According to PBE+U, LiCaMnF6 [Cc, #9] has an average volume per atom of 12.9 Å³ per atom. At the PET-OMAD-S (machine-learned potential) level, LaRh2As2 [P4/nmm] (-1.5% biaxial strain in the (001) plane) shows an average volume per atom of 18.0 Å³ per atom. According to PET-OMat-S+D3(BJ) (machine-learned potential), TaF5 (tantalum(V) fluoride) [I4/m, #87] has an average volume per atom of 14.7 Å³ per atom. Measurements on TaF5 (C2/m) find a volume of 14.23 Å³/atom (diffraction). At the LDA level, ordered CrP0.5As0.5 [Pmn21, #31] shows a magnetic moment of 0.31 μ_B/atom. According to revPBE, Ni2AlFe [P4/mmm, #123] (+3% strain along [001], no Poisson relaxation) has a calculated bandgap energy of 0.00 eV. At the PBE level, PdAu4Cu3Sn4 [C2/m, #12] (uniaxial strain ∥ [010]: +1.6%) shows a DOS within ~0.4 eV of EF of 0.353 states/eV per atom, a strain energy Es of 1.479 meV atom⁻¹ and a tension-positive uniaxial stress of 1.492 GPa. According to HSE06@PBE, ordered ZrS0.5Se1.5 [P-3m1, #164] (P-3m1 ordering, 12% unlike pairs) has a calculated bandgap energy of 0.91 eV. According to LDA, LaAlH6 [R-3m, #166] ((0001) in-plane biaxial strain of +1%) (remark: without LO-TO splitting) has a maximum zone-center phonon frequency (no LO-TO splitting) of 1610 1/cm.